DFT results

PET-OMat-S (machine-learned potential) gives rock-salt TiC in Fm-3m (remark: without LO-TO splitting) a top zone-centre optical mode of 468 cm^-1.
PBE+rVV10L predicts that GaAlN2 in P3m1 (remark: without LO-TO splitting) has a top zone-centre optical mode of 690 cm^-1.
GFN1-xTB (tight binding) predicts that trigonal Ga6NAs5 in P3m1, no. 156 (remark: without LO-TO splitting) has a top zone-centre optical mode of 436 cm^-1.
PBEsol predicts that tetragonal LaOF in P4/nmm, no. 129 (remark: without LO-TO splitting) has a top zone-centre optical mode of 493 cm^-1.
MACE-MPA-0 (machine-learned potential) gives CrW2NbC4 in Pmm2 (remark: without LO-TO splitting) a top zone-centre optical mode of 616 cm^-1.
PBE gives CuPt-ordered InGaP2 in R3m (+1% biaxial strain in the (0001) plane) (remark: without LO-TO splitting) a top zone-centre optical mode of 335 cm^-1. In the lab, unstrained InGaP2 (alloy, F-43m) shows a highest zone-centre phonon of 372 cm⁻¹ (infrared transmission).
PET-MAD-S 1.6 (machine-learned potential) gives rutile GeO2 in P4_2/mnm, no. 136 (remark: without LO-TO splitting) a top zone-centre optical mode of 841 cm^-1. In the lab, GeO2 (P42/mnm) shows a highest zone-centre phonon of 870 cm⁻¹ (rutile, B2g Raman).
PET-OMAD-S+D3(BJ) (machine-learned potential) gives trigonal Ga3InSe4 in P3m1, no. 156 (remark: without LO-TO splitting) a top zone-centre optical mode of 300 cm^-1.
PBEsol gives rhombohedral PtIr in R-3m, no. 166 ((10-10) plane strained biaxially by +3%, remaining dimensions unchanged) (remark: without LO-TO splitting) a top zone-centre optical mode of 166 cm^-1.
GFN1-xTB (tight binding) gives GaAl3As4 in Amm2 (-2.4% biaxial strain in the (100) plane) (remark: without LO-TO splitting) a top zone-centre optical mode of 359 cm^-1.
AM05 gives trigonal ZnMgPI in P3m1, no. 156 (-0.8% equibiaxial strain in (0001)) (remark: without LO-TO splitting) a top zone-centre optical mode of 416 cm^-1.
PBE+D3(BJ) gives monoclinic InS in C2/m, no. 12 (remark: without LO-TO splitting) a top zone-centre optical mode of 290 cm^-1. Experimentally, InS (Pnnm) has a highest zone-centre phonon of 317.6 cm⁻¹ (single crystal, 300 K, Raman scattering).
PBEsol gives Ge9Si in I-4m2 (+2.4% shear strain between [001] and [100]) (remark: without LO-TO splitting) a top zone-centre optical mode of 388 cm^-1.
MACE-MPA-0 (machine-learned potential) gives monoclinic Sb2Ga3As5 in Cm, no. 8 (remark: doubtful: the cells may differ in a second way, such as a distortion that only some of them made, so their differences needn't come from the stated change; without LO-TO splitting) a top zone-centre optical mode of 249 cm^-1.
PBE gives orthorhombic CuSb2Au in Cmmm, no. 65 (remark: without LO-TO splitting) a top zone-centre optical mode of 180 cm^-1.
PET-OMat-S+D3(BJ) (machine-learned potential) gives trigonal Sn4GeS5Se5 in P3m1, no. 156 (remark: without LO-TO splitting) a top zone-centre optical mode of 338 cm^-1.
PBEsol predicts that rutile HfO2 (+0.8% equibiaxial strain in (001)) (remark: without LO-TO splitting) has a top zone-centre optical mode of 784 cm^-1. Experimentally, unstrained HfO2 (P21/c) has a highest zone-centre phonon of 773 cm⁻¹ (Raman scattering).
MACE-MPA-0 (machine-learned potential) predicts that tetragonal Hf2SnBaO6 in P4/mmm, no. 123 (remark: without LO-TO splitting) has a top zone-centre optical mode of 766 cm^-1.
r2SCAN gives rhombohedral SiGe in R3m, no. 160 (-0.5% equibiaxial strain in (0001)) (remark: without LO-TO splitting) a top zone-centre optical mode of 475 cm^-1. In experiments on Si0.5Ge0.5 (diamond-type random alloy, Fd-3m), the highest zone-centre phonon is 490 cm⁻¹ (film, 300 K, Raman scattering).
LDA predicts that antifluorite Na2S (remark: without LO-TO splitting) has a top zone-centre optical mode of 220 cm^-1.
MACE-MPA-0 (machine-learned potential) predicts that rhombohedral SiNbO4 in R-3m, no. 166 (remark: without LO-TO splitting) has a top zone-centre optical mode of 609 cm^-1.
r2SCAN gives hexagonal La2O3 ((0001) plane strained biaxially by +3%, remaining dimensions unchanged) (remark: without LO-TO splitting) a top zone-centre optical mode of 424 cm^-1. Experimentally, unstrained La2O3 (P-3m1) has a highest zone-centre phonon of 408 cm⁻¹ (single crystal, Raman spectroscopy).
PBE predicts that RbLuSe2 in R-3m (-3% uniaxial strain along [0001]) (remark: without LO-TO splitting) has a top zone-centre optical mode of 166 cm^-1.
WC gives trigonal GaInN2 in P3m1, no. 156 (under 9 GPa pressure) (remark: without LO-TO splitting) a top zone-centre optical mode of 693 cm^-1.
rigid-ion Morse (force field) gives tetragonal TiZrO4 in P-4m2, no. 115 (remark: without LO-TO splitting) a top zone-centre optical mode of 940 cm^-1. When TiZrO4 (alloy, Pbcn) is measured, the highest zone-centre phonon is 799 cm⁻¹ (Raman spectroscopy).
r2SCAN+D4 gives beta-InSe (-0.8% equibiaxial strain in (0001)) (remark: without LO-TO splitting) a top zone-centre optical mode of 231 cm^-1. As measured, unstrained InSe (P63/mmc) has a highest zone-centre phonon of 227 cm⁻¹ (micro-Raman at room temperature).
SevenNet-l3i5 (machine-learned potential) gives orthorhombic NbTa in Cmmm, no. 65 (+0.75% [010]/[001] shear strain) (remark: without LO-TO splitting) a top zone-centre optical mode of 186 cm^-1.
LDA gives monoclinic Zr2LaNaO6 in Cm, no. 8 (remark: without LO-TO splitting) a top zone-centre optical mode of 778 cm^-1.
GFN1-xTB (tight binding) gives trigonal Ga3InN4 in P3m1, no. 156 (remark: without LO-TO splitting) a top zone-centre optical mode of 510 cm^-1.
MACE-MPA-0 (machine-learned potential) predicts that MnFe3N in P4/mmm (remark: without LO-TO splitting) has a top zone-centre optical mode of 629 cm^-1.
MACE-MPA-0 (machine-learned potential) gives rhombohedral AlInSb2 in R3m, no. 160 (+0.75% equibiaxial strain in (0001)) (remark: without LO-TO splitting) a top zone-centre optical mode of 287 cm^-1.
PBEsol predicts that monoclinic ScInO3 in C2/m, no. 12 (under 2.5 GPa pressure) (remark: without LO-TO splitting) has a top zone-centre optical mode of 664 cm^-1.